Simulation summary

AM05 run on ScGa₂ [P6/mmm, no. 191] finished: density of states within about 0.2 eV of the Fermi level = 0.381 states/eV per atom, mean Fermi velocity = 5.701 10⁵ m/s
CAM-B3LYP run on Sr2CrNbO6 [C2/m], +1% uniaxial strain along [010] (remark: not the ground state) finished: theoretical band gap = 6.60 eV [measured: unstrained Sr2CrNbO6 (Fm-3m): band gap = 2.36 eV (diffuse reflectance)]